DFT results

PET-MAD-S 1.6 (machine-learned potential) gives CdZn7S7Se (space group P3m1, no. 156) an energy of formation of -1.0 eV/atom. As measured, As2S3 (P21/c) has a volume of 23.38 Å³/atom (diffraction). CHGNet 0.3.0+D3(BJ) (machine-learned potential) gives As2S3 (space group Pnma) a volume of 21 Å³/atom. PET-OMat-S (machine-learned potential) gives W3MoCu2Ga10 (space group P4/mmm, no. 123) an energy of formation of 0.1 eV/atom. DFT-r2SCAN gives Fe3Ir4Si (space group I4/mmm) a volume of 13 Å³/atom.